Simulation summary

Q: What does PBEsol give for cubic antiperovskite Ca$_3$NBi?
A: The V/N is 22.8 Å³ per atom.
In the lab, Ca3NBi (Pm-3m) shows a volume of 23.36 Å³/atom (diffraction).

Task: estimate the PBEsol result for LiZnPTeSe3 (P1).
Answer: V/N 25.6 Å³ per atom